{"formula": "TiRu2MoN4", "sg": "P3m1", "xc": "PBEsol", "volumetric mass density [g/cm^3]": 8.515, "average nearest-neighbour interatomic distance [angstrom]": 2.041, "a [angstrom]": 2.853, "lattice constant c [angstrom]": 11.12, "average distance from the Ru site to its 6 nearest neighbors [angstrom]": 2.185}
{"formula": "Cd2SrAs2", "sg": "P-3m1", "xc": "PBEsol", "remark": "without LO-TO splitting", "highest optical phonon frequency at Γ [1/cm]": 168}
{"formula": "BeGeSb2", "sg": "I-42d", "xc": "LC-ωPBE+SOC", "calculated minimum direct band gap [eV]": 4.677}
{"formula": "InAl2AsBi2", "sg": "P3m1", "xc": "MS1", "D(E) averaged from about 0.2 eV below to about 0.2 eV above E_F [states/eV per atom]": 0.058}
{"formula": "W2MoSi6", "sg": "C222", "xc": "SCAN", "remark": "doubtful: it includes the strain energy of another functional's geometry", "formation energy per atom [eV/atom]": -0.3}
{"formula": "cubic lithium antimonide", "xc": "TM", "volume [A^3/atom]": 17, "experiment": "volume = 17.64 Å³/atom (diffraction)"}
{"formula": "Mo4SnPN2", "sg": "P-6m2", "xc": "MACE-MPA-0 (machine-learned potential)", "remark": "doubtful: it relaxed to a cell whose proportions differ from the given one's by over 8%", "formation energy per atom [eV/atom]": -0.2}
{"formula": "PbSnSeS", "sg": "C2/m", "xc": "PBEsol", "volume [A^3/atom]": 26}
{"formula": "LaMgPtGe2", "sg": "I-4m2", "case": "on the lattice of SrMgPtGe2", "xc": "HSE06", "calculated E_gap [eV]": 0.0}
{"formula": "chalcopyrite silver gallium telluride", "case": "+3% biaxial strain in the (110) plane, other dimensions held", "xc": "HSE06", "calculated E_gap [eV]": 1.0, "experiment": "unstrained AgGaTe2 (chalcopyrite, I-42d): band gap = 1.35 eV"}
{"formula": "TiNb3", "sg": "Fm-3m", "xc": "LDA", "lowest q = 0 optical phonon frequency ν_opt (minus sign if imaginary) [1/cm]": 126.8}
{"formula": "Ir2CuZn3", "sg": "Cmmm", "xc": "PET-OMAD-S (machine-learned potential)", "remark": "without LO-TO splitting", "highest optical phonon frequency at Γ [1/cm]": 259}
{"formula": "CH3Cl", "sg": "Cmc21", "case": "at 1.5 GPa", "xc": "optB88-vdW", "remark": "without LO-TO splitting", "highest optical phonon frequency at Γ [1/cm]": 3072}
{"formula": "FeAsTe", "sg": "P21/c", "case": "-2% uniaxial strain along [010]", "xc": "PET-OMat-S (machine-learned potential)", "volume [A^3/atom]": 18}
{"formula": "Sc2Pd2AgAu", "sg": "Amm2", "xc": "MS-PBEl", "formation energy per atom [eV/atom]": -0.8}
{"formula": "Sc2Ni2Sn", "sg": "Cmmm", "xc": "PBEsol", "bulk modulus [GPa]": 104}
{"formula": "IrCu3Al2", "sg": "Cmmm", "xc": "HSE06", "calculated E_gap [eV]": 0.0}
{"formula": "YMoO4", "sg": "C2/c", "xc": "r2SCAN", "average distance from Mo to its 6 nearest neighbors [angstrom]": 2.037}
{"formula": "PtRhCu6", "sg": "P4/mmm", "xc": "r²SCAN+rVV10", "D(E) averaged from about 0.2 eV below to about 0.2 eV above E_F [states/eV per atom]": 0.645}
{"formula": "Co3Cu2Ge", "sg": "Cmmm", "xc": "PBEsol", "lowest q = 0 optical phonon frequency ν_opt (minus sign if imaginary) [1/cm]": 113.5}
{"formula": "P2Se", "sg": "P21/m", "case": "+0.75% biaxial strain in the (001) plane", "xc": "r²SCAN+D3(BJ)", "remark": "without LO-TO splitting", "highest optical phonon frequency at Γ [1/cm]": 458}
{"formula": "GaB4P4Sb", "sg": "I-4", "xc": "PET-OMat-S (machine-learned potential)", "c44 [GPa]": 116.3, "Poisson's ratio from the Hill-averaged bulk and shear moduli": 0.181, "empirical-model Hv [GPa]": 14.96, "longitudinal sound speed in the polycrystalline material [km/s]": 7.856, "shear sound speed (polycrystalline) [km/s]": 4.904, "Debye temperature derived from elastic moduli [K]": 660.3}
{"formula": "Mn2RuC6N6", "sg": "P-31m", "xc": "PBEsol+SOC", "remark": "not the ground state", "largest single-site spin moment (m_max) [μ_B]": 4.410, "max. abs. orbital moment on a single atom [μ_B]": 0.001}
{"formula": "MgCdHf2O6", "sg": "Amm2", "xc": "LDA", "effective mass of electrons [m_e]": 0.41}
{"formula": "Ba2Sr2P2O", "sg": "I4/mmm", "case": "+2% biaxial strain in the (001) plane", "xc": "PBEsol", "calculated E_gap [eV]": 0.6}
{"formula": "orthorhombic gallium(III) selenide", "sg": "Imm2", "xc": "HSE06", "calculated minimum direct band gap [eV]": 1.725, "experiment": "Ga2Se3 (α, sphalerite, F-43m): smallest direct gap = 2.1 eV"}
{"formula": "Zr2Ni4ZnAl", "sg": "P-3m1", "xc": "PBEsol", "lowest q = 0 optical phonon frequency ν_opt (minus sign if imaginary) [1/cm]": 110.0, "e-ph resistivity at 300 K (I ∥ ab) [uOhm cm]": 22.82, "phonon-limited resistivity along the c axis at 300 K [uOhm cm]": 23.64, "electron-phonon interaction constant lambda": 0.408, "average distance an electron travels between collisions at 300 K [nm]": 4.848}
{"formula": "ZnHgS2", "sg": "P-4m2", "xc": "SCAN+rVV10", "volume [A^3/atom]": 22}
{"formula": "IrPt2Al3", "sg": "Cmmm", "case": "on the lattice of IrCu2Al3", "xc": "HSE06", "calculated E_gap [eV]": 0.0}
{"formula": "BaMgTe2", "sg": "R3m", "xc": "r2SCAN", "remark": "without LO-TO splitting", "highest optical phonon frequency at Γ [1/cm]": 219}
{"formula": "Ga3AlAsSb3", "sg": "Pmm2", "xc": "r2SCAN", "longest Ga bond length in the first coordination shell [angstrom]": 2.673}
{"formula": "CdAlSiN3", "sg": "P21", "xc": "HSE06", "a [angstrom]": 5.557, "b lattice parameter [angstrom]": 5.050, "lattice constant c [angstrom]": 5.566, "volumetric mass density [g/cm^3]": 5.136, "average nearest-neighbour interatomic distance [angstrom]": 1.845, "lattice parameter β (conventional cell) [deg]": 119.9}